First-principles data

[DFT-LDA] Zr₂WTiSi₄ in No. 6: volume = 15.3 Å³/atom
[WC] V₃S₄ in No. 176: volume = 16.2 Å³/atom [expt.: volume = 16.89 Å³/atom (100 K, diffraction)]
[vdW-DF] KTaO₃ in No. 221: volume = 13.3 Å³/atom [expt.: volume = 12.69 Å³/atom (298 K, diffraction)]
[GFN1-xTB (tight binding)] marshite (CuI), external pressure of 2 GPa: volume = 28.7 Å³/atom [expt.: CuI (F-43m) at ambient pressure: volume = 27.74 Å³/atom (diffraction)]
[MACE-MPA-0 (machine-learned potential)] Ge₇C in No. 156: volume = 20.7 Å³/atom
[SevenNet-l3i5 (machine-learned potential)] BiPb₂TaO₆ in No. 25: volume = 17.5 Å³/atom
[PBE+U] FeVO₃F in No. 36: volume = 11.2 Å³/atom
[DFT (PBEsol)] HfZrN₂ in No. 187, +0.8% strain applied along the [11̄00] axis: volume = 11.6 Å³/atom
[SevenNet-l3i5 (machine-learned potential)] Pb₃HfZr₂O₉ in No. 123: volume = 14.7 Å³/atom
[PET-OMat-S (machine-learned potential)] TiMoC in No. 156, biaxial ε_∥ = +1.2%, (101̄0) plane (remark: doubtful: the cells may differ in a second way, such as a distortion that only some of them made, so their differences needn't come from the stated change): volume = 12.9 Å³/atom
[PET-MAD-S 1.6 (machine-learned potential)] LuInGa₂O₆ in No. 146: volume = 11.3 Å³/atom
[DFT (PBE)] BaPt₅ in No. 191, biaxial ε_∥ = -1.5%, (0001) plane: volume = 19.5 Å³/atom
[PET-OMAD-S (machine-learned potential)] SrTiO3 in Amm2: volume = 11.8 Å³/atom [expt.: SrTiO3 (Pm-3m): volume = 11.91 Å³/atom (diffraction)]
[PET-OMAD-S (machine-learned potential)] TiTa₂WAl₈ in No. 44: volume = 15.5 Å³/atom
[rigid-ion Morse (force field)] Ba₂SrZr₃O₉ in No. 123: volume = 14.6 Å³/atom
[DFT (PBEsol)] MgCdSn₄O₆ in No. 156: volume = 16.8 Å³/atom